Calculations on Ag2P2O7 (C2/m) with hybrid DFT (HSE06) yield a calculated smallest valence-to-conduction band gap at the same k-point of 0.767 eV, a Voigt–Reuss–Hill shear modulus of 30.13 GPa, a Hill Young's modulus E_H of 78.66 GPa, a Poisson's ratio (Voigt–Reuss–Hill average) of 0.305, a longitudinal sound speed in the polycrystalline material of 4.880 km/s and an isotropic aggregate V_S of 2.583 km/s.
Calculations on HfSeTe (F-43m) with HSEsol yield a calculated smallest valence-to-conduction band gap at the same k-point of 0.209 eV.
Calculations on chalcopyrite CuAlSe2 (I-42d) (+1% biaxial strain in the (100) plane) with DFT (r2SCAN) yield a calculated smallest valence-to-conduction band gap at the same k-point of 1.459 eV. Experiment gives unstrained CuAlSe2 (I-42d) a band gap of 2.67 eV (295 K).
With DD-RSH-CAM, we obtain for ScLiCs2Cl6 (Fm-3m) a calculated smallest valence-to-conduction band gap at the same k-point of 7.566 eV.